r2SCAN+U gives Mn2GeO4 (Fddd) an atomic volume of 12 Å3/atom.
r²SCAN predicts that K2NaSbF6 (Fm-3m) has an atomic volume of 17 Å3/atom.
r²SCAN gives the bismuth tantalum oxide BiTaO4 (Cmc21) an atomic volume of 14 Å3/atom. As measured, BiTaO4 (Pnna) has a volume of 13.72 Å³/atom (diffraction).
r²SCAN predicts that the strontium lanthanum aluminum oxide SrLaAlO4 (I4mm) has an atomic volume of 13 Å3/atom.
r2SCAN+U+rVV10 predicts that the potassium vanadium chloride KVCl3 (Pnma) has an atomic volume of 23 Å3/atom.
r2SCAN+rVV10 predicts that K2SiO3 (Cmcm) has an atomic volume of 16 Å3/atom. Measurements on K2SiO3 (P21/c) find a volume of 16.80 Å³/atom (diffraction).
r²SCAN predicts that the Th-Ni-Pt compound ThNi2Pt3 (Imm2) has an atomic volume of 16 Å3/atom.
r2SCAN+rVV10 predicts that Ag2HgGeTe4 (I-4) has an atomic volume of 32 Å3/atom.
r2SCAN+U gives the silver manganese chloride AgMnCl3 (R-3) an atomic volume of 23 Å3/atom.
r2SCAN+rVV10 gives the sodium praseodymium selenide NaPrSe2 (R-3m) an atomic volume of 27 Å3/atom.
r2SCAN+rVV10 gives the thallium cadmium telluride Tl4CdTe3 (I4/mcm) an atomic volume of 30 Å3/atom.
r²SCAN predicts that the barium gold selenide BaAu2Se2 (P41212) has an atomic volume of 30 Å3/atom.
GGA-PBE predicts that Li9Si2B2 (P-3m1) has an atomic volume of 13 Å3/atom.
GGA-PBE gives LiAlSi2N4 (Cmc21) an atomic volume of 10 Å3/atom.
r²SCAN gives Eu3BN3 (P4/mmm) an atomic volume of 16 Å3/atom.
r²SCAN predicts that the calcium manganese cobalt boride CaMn3CoB (P6/mmm) has an atomic volume of 15 Å3/atom.
r2SCAN+rVV10 predicts that the Pd-Pt-Cu-Zn compound PdPtCuZn (I4/mmm) has an atomic volume of 13 Å3/atom.
r2SCAN+D3 gives Ti2PTe2 (R-3m) an atomic volume of 22 Å3/atom.
GGA-PBE predicts that the Gd-In-Bi compound GdInBi (P4/nmm) has an atomic volume of 30 Å3/atom.
r²SCAN predicts that Pt5InAs (P4/mmm) has an atomic volume of 16 Å3/atom.
GGA-PBE gives SmSI (R-3m) an atomic volume of 36 Å3/atom. Experiment gives it a volume of 32.42 Å³/atom (diffraction).
r2SCAN+rVV10 gives KFeSb (P4/nmm) an atomic volume of 27 Å3/atom.
r²SCAN gives h-Fe3O4 (Cmcm) an atomic volume of 10 Å3/atom. As measured, Fe3O4 (Fd-3m) has a volume of 10.51 Å³/atom (14 K, diffraction).
r²SCAN gives the europium zinc nitride Eu3ZnN (Pm-3m) an atomic volume of 25 Å3/atom.
r²SCAN predicts that the potassium platinum iridium oxide KPt3IrO8 (R-3m) has an atomic volume of 16 Å3/atom.
r2SCAN+U predicts that MgCoCr4O8 (F-43m) has an atomic volume of 10 Å3/atom.
r²SCAN predicts that the lithium molybdenum oxide Li4MoO5 (P-1) has an atomic volume of 9 Å3/atom. In the lab, Li4MoO5 (P-1) shows a volume of 8.91 Å³/atom (diffraction).
r2SCAN+rVV10 predicts that the Cs-Ca-Au-Bi compound CsCaAu3Bi2 (P-3m1) has an atomic volume of 37 Å3/atom.
r2SCAN+rVV10 gives ordered CsSn0.5Ge0.5I3 (Fm-3m) an atomic volume of 44 Å3/atom.
r²SCAN gives LiMgPO4 (R3) an atomic volume of 12 Å3/atom. In experiments on LiMgPO4 (Pnma), the volume is 10.05 Å³/atom (diffraction).
r2SCAN+rVV10 predicts that Ca2PdSb (Fm-3m) has an atomic volume of 24 Å3/atom.
r2SCAN+rVV10 predicts that Ba2GeP2 (P21/c) has an atomic volume of 29 Å3/atom.